Computed values

stranskiite (CuZn2As2O8), +0.75% (010) biaxial strain / PBEsol / volume 12.2 Å³/atom; vs measured: unstrained CuZn2As2O8 (P-1): volume 12.06 Å³/atom (diffraction)